spinel V2MgO4 (Fd-3m) by SCAN => volume 10.6 Å³ per atom; vs experiment: volume 10.66 Å³/atom (diffraction)
AlLaN2 (Pna21) by a fit to the RPA's screening (on r2SCAN's bands) => inverse range of the screening 1.35 Å⁻¹
(001)-oriented beta′-molybdic oxide surface by the study of adsorption in HSE06 (starting from r2SCAN's structures) => adsorption energy of H by HSE06 -0.75 eV
cadmium peroxide (CdO2) (Pnnm) by r2SCAN+rVV10 => formation energy -0.70 eV per atom
Ta2SnO6 (Pnma), N dopant on an O site by the study of a defect (r2SCAN, against HSE06's band edges) => defect's formation energy in mid-gap, under the growth that favours it 1.60 eV
Pt3Ge2 (Cmcm) by DFT (r2SCAN) => shear modulus 54 GPa, Young's modulus 149 GPa
(10-14)-oriented ordered AcSe0.5S0.5 surface (R-3m) by DFT (r2SCAN) => surface energy 0.59 J/m²
Mo6KSe2S10 (P-1) by DFT (r2SCAN) => formation energy -0.90 eV per atom
PdReN2 (P63/mmc), (10-11) surface by DFT (r2SCAN) => surface energy 2.55 J/m²
zinc-blende MgSe (F-43m), (110) surface by DFT (r2SCAN) => ionization energy 6.45 eV
W3Ni2CdBa6O18 (P-3m1) by DFT (r2SCAN) => shear modulus 70 GPa, Young's modulus 179 GPa
InNi2Sc2 (Immm) by DFT (r2SCAN) => density 6.25 g/cm³, energy above competing phases 44 meV/atom, cohesive energy 4.45 eV/atom, states at Fermi level 0.63 per eV per atom
GaCsTeSe (C2/c) by DFT (r2SCAN) => density 4.63 g/cm³, energy above competing phases -14 meV/atom, cohesive energy 3.13 eV/atom
Y2BiO (P4/nmm), (111) surface by DFT (r2SCAN) => surface energy 0.86 J/m²
Bi2Mg2Ba (P-3m1) by DFT (r2SCAN) => shear modulus 24 GPa, Young's modulus 59 GPa
FePt2Cu (P4/mmm), (111) surface by DFT (r2SCAN) => work function 5.14 eV
CuGa3V4O16 (P2/m) by r2SCAN+U => shear modulus 62 GPa, Young's modulus 157 GPa
holmium digermanate (Ho2Ge2O7) (C2/m) by hybrid DFT (HSE06) (remark: 4f levels left out) => computed least direct gap 5.85 eV
NiScAs (P63/mmc) by DFT (r2SCAN) => energy of the cheapest swap of two unlike atoms 3.10 eV
MoHf3AlScN6 (C2) by DFT (r2SCAN) => formation energy -1.61 eV per atom
Ta2Ga9Ca8CsSi6TeO42 (C2) by DFT (PBEsol) => formation energy -2.57 eV per atom
La5O2NS4 (C2/m) by DFT (r2SCAN) => volume 22.2 Å³ per atom
GeSi2O6 (Pnma) by DFT (r2SCAN) => formation energy -2.47 eV per atom
ThOs4Sb12 (Im-3) by r2SCAN+rVV10 => formation energy -0.22 eV per atom